DFT results

* Ru₂MnCsO₈ (P-1): DFT (r2SCAN) volume 16.9 A^3/atom
* Ga₂ZnHf (P4/mmm): DFT (r2SCAN) volume 16.2 A^3/atom
* BaSn2Te3 (C2/c): r2SCAN+rVV10 volume 36.5 A^3/atom
* Cs₂ZnC₂O₆ (R-3m): r2SCAN+rVV10 volume 14.8 A^3/atom
* SnPd₅Y (P4/mmm): DFT (r2SCAN) volume 18.0 A^3/atom
* ordered K₂Se₀.₈S₀.₂ (I4/m): r2SCAN+rVV10 volume 36.2 A^3/atom
* Rh₃Sc₄ (R-3m): DFT (r2SCAN) volume 18.6 A^3/atom
* CdSb₂F₁₂ (P-1): r2SCAN+rVV10 volume 13.8 A^3/atom
* C₆H₈N₂O₆ (C2/c): r2SCAN+rVV10 volume 8.6 A^3/atom [experiment: volume 9.18 Å³/atom (123 K, diffraction)]
* Au₅Ca₆Ge (Cmmm): DFT (r2SCAN) volume 23.5 A^3/atom
* ScPd8Cu2 (C2/m): DFT (r2SCAN) volume 14.7 A^3/atom
* Ni₃Co₇ (Amm2): DFT (r2SCAN) volume 10.7 A^3/atom
* Ba4SiBr4 (C2/m): r2SCAN+rVV10 volume 38.0 A^3/atom
* CoNi9Cu2 (P4/mmm): DFT (r2SCAN) volume 10.7 A^3/atom
* VTaP₄ (Cm): DFT (r2SCAN) volume 14.8 A^3/atom
* Ag₆BrCl₅ (P3m1): r2SCAN+rVV10 volume 24.8 A^3/atom
* Tl₂LiSbSe₄ (I-4): r2SCAN+rVV10 volume 29.3 A^3/atom
* ZrRhPtZn (I-4m2): DFT (r2SCAN) volume 15.8 A^3/atom
* EuRb₄I₆ (R-3c): r2SCAN+rVV10 volume 45.8 A^3/atom
* Pu₃KRb₂O₁₂ (R-3m): r2SCAN+U volume 17.5 A^3/atom
* InCe₂K₃S₆ (C2/m): r2SCAN+rVV10 volume 26.6 A^3/atom
* YPbCsCl₆ (P312): r2SCAN+rVV10 volume 36.6 A^3/atom
* Sr2BiScO6 (Fm-3m): DFT (r2SCAN) volume 14.0 A^3/atom
* USc₃Ba₄O₁₂ (Im-3m): DFT (r2SCAN) volume 14.9 A^3/atom
* ordered Cs₂.₅Li₀.₅FeF₆ (R-3m): r2SCAN+U volume 19.8 A^3/atom
* SnAg₂BaSe₄ (Ama2): r2SCAN+rVV10 volume 28.6 A^3/atom [experiment: SnAg2BaSe4 (I222): volume 27.81 Å³/atom (298 K, diffraction)]
* Hg₂NaBr (Cmcm): r2SCAN+rVV10 volume 26.9 A^3/atom
* RbSF5 (Pnma): DFT (r2SCAN) volume 16.4 A^3/atom [experiment: volume 16.86 Å³/atom (diffraction)]
* PuSO₇Te (P2₁/c): r2SCAN+rVV10 volume 13.0 A^3/atom [experiment: volume 13.15 Å³/atom (100 K, diffraction)]
* PtRh₂Mg₆ (P-3m1): DFT (r2SCAN) volume 16.6 A^3/atom
* NaYb(SO4)F (C2/c): DFT (r2SCAN) volume 14.5 A^3/atom
* ordered Rb₀.₅Na₀.₅CeS₂ (Imma): r2SCAN+rVV10 volume 27.3 A^3/atom